Task: estimate the PET-OMat-S (machine-learned potential) result for PdNiIn2 (P4/mmm).
Answer: elastic constant C44 50.78 GPa, Poisson's ratio (Hill average) 0.361, longitudinal speed of sound in a polycrystal 3.974 km/s, transverse speed of sound in a polycrystal 1.854 km/s and elastic Debye temperature 242.5 K

Task: estimate the rVV10 result for Al2HfN2 (C2/m, No. 12) (remark: doubtful: the k-mesh, or the interpolation on it, may be too coarse).
Answer: highest zone-centre vibration of the computed cell 593.2 cm⁻¹

Task: estimate the PBEsol result for YAuSi (P63mc).
Answer: resistivity times mean free path, ρλ (along c) 22.81 10⁻¹⁶ Ω m²

Q: What does HSE06 give for LaGaAl3 (I4mm, No. 107) (remark: without LO-TO splitting)?
A: The highest zone-center phonon frequency is 346 cm⁻¹.

Task: estimate the PBEsol result for MnAu5 (P-62m, No. 189) ([0001], [1-100] shear strain component = +6.75%).
Answer: net magnetic moment 0.70 μB per atom

Q: What does HSE06+D3(BJ) give for Cu2VTeS3 (Cm) (+0.75% biaxial strain in the (001) plane)?
A: The theoretical band gap is 0.00 eV.

Q: What does HSE06 give for PbGe3C2 (P3m1, No. 156) (at p = 5 GPa)?
A: The volume is 16.8 Å³ per atom.

Q: What does rev-vdW-DF2 give for HfTi2Ga (Pmmm, No. 47)?
A: The volume is 17.5 Å³ per atom.

Task: estimate the PBEsol result for silver aluminum oxide (AgAlO2) (I-42d, No. 122).
Answer: lowest optical phonon at the zone centre (negative if imaginary) 49.34 cm⁻¹

Task: estimate the TM result for La4Ge2Br3Cl (Cm, No. 8).
Answer: hole mass (harmonic mean over directions) 0.849 m_e

Q: What does SevenNet-l3i5 (machine-learned potential) give for PdNiSn (P4/nmm, No. 129) (remark: doubtful: the cell is unstable against strain in DFT)?
A: The elastic constant C11 is 164.3 GPa, the elastic constant C12 is 122.2 GPa, the elastic constant C13 is 120.1 GPa, the elastic constant C33 is 213.4 GPa and the elastic constant C44 is -27.19 GPa.

Q: What does LDA give for NaSeO4 (P-1, No. 2)?
A: The theoretical smallest direct gap is 2.770 eV.

Task: estimate the SCAN+rVV10 result for YTaO4 (I-4m2).
Answer: hole mass (harmonic mean over directions) 2.811 m_e

Task: estimate the MACE-MPA-0 (machine-learned potential) result for Zr3IrAu2Zn3 (P-62m, No. 189) (remark: without LO-TO splitting).
Answer: highest zone-center phonon frequency 185 cm⁻¹

Q: What does PET-OMat-S (machine-learned potential) give for HfZrAsP (P6_3mc, No. 186)?
A: The volume is 19.2 Å³ per atom.

Q: What does DD-r2SCANH give for RbVBr6 (C2/m, No. 12)?
A: The theoretical band gap is 1.35 eV.

Q: What does HSE06 give for SrCuH4 (I4/mcm, No. 140)?
A: The volume is 12.3 Å³ per atom.

Task: estimate the HSE06 result for Ag4SrSb2 (R-3m).
Answer: theoretical band gap 0.00 eV

Task: estimate the PET-MAD-S 1.6 (machine-learned potential) result for In2Ga2Sb3As (P3m1, No. 156) (remark: without LO-TO splitting).
Answer: highest zone-center phonon frequency 222 cm⁻¹

Task: estimate the PBEsol result for NiPtF6 (R-3, No. 148) ((10-10) in-plane biaxial strain of +0.75%).
Answer: lowest optical phonon at the zone centre (negative if imaginary) 145.3 cm⁻¹

Q: What does LDA give for ZnIn2SnN4 (I-4)?
A: The formation energy is -0.23 eV per atom.

Task: estimate the MACE-MPA-0 (machine-learned potential) result for RuNi4 (R-3m, No. 166).
Answer: formation energy 0.11 eV per atom

Task: estimate the PBEsol result for antimony(III) oxide (Sb2O3) (Fdd2, No. 43).
Answer: static dielectric constant 6.0
Experimentally, Sb2O3 (phase not stated) has a static permittivity of 12.8 (at about 2 MHz).

Q: What does HSE06 give for MgAgZn2 (Cmmm, No. 65)?
A: The density of states within about 0.2 eV of the Fermi level is 0.262 states/eV per atom and the mean Fermi velocity is 11.31 10⁵ m/s.

Q: What does WC give for gold (Au)?
A: The volume is 17.1 Å³ per atom.
Experimentally, it has a volume of 16.96 Å³/atom (diffraction).

Q: What does HSE06 give for LaPt2Ag3 (P6/mmm, No. 191)?
A: The volume is 20.1 Å³ per atom.

Q: What does r2SCAN+D3(BJ)-ATM give for RuCu3 (I4/mmm, No. 139)?
A: The density of states within about 0.2 eV of the Fermi level is 1.119 states/eV per atom and the mean Fermi velocity is 1.700 10⁵ m/s.

Q: What does HSE06 give for CrCu3 (Pm-3m, No. 221) (remark: not the ground state)?
A: The elastic constant C44 is 63.31 GPa, the largest spin moment on one atom is 3.970 μB, the Poisson's ratio (Hill average) is 0.337, the longitudinal speed of sound in a polycrystal is 4.582 km/s, the transverse speed of sound in a polycrystal is 2.273 km/s and the elastic Debye temperature is 321.0 K.

Q: What does PET-OMAD-S (machine-learned potential) give for cotunnite-type calcium hydride (Pnma, No. 62)?
A: The volume is 11.4 Å³ per atom.
In the lab, CaH2 (Pnma) shows a volume of 12.23 Å³/atom (293 K, diffraction).

Task: estimate the PET-OMAD-S (machine-learned potential) result for Mg2Ta2O7 (C2/m, No. 12).
Answer: volume 13.6 Å³ per atom

Task: estimate the PBEsol result for TiMoNiAu (P4mm, No. 99).
Answer: resistivity times mean free path, ρλ (in the basal plane) 7.189 10⁻¹⁶ Ω m² and resistivity times mean free path, ρλ (along c) 13.08 10⁻¹⁶ Ω m²

Q: What does SevenNet-0 (machine-learned potential) give for CdZn3S4 (R3m) (at 0.5 GPa) (remark: without LO-TO splitting)?
A: The highest zone-center phonon frequency is 302 cm⁻¹.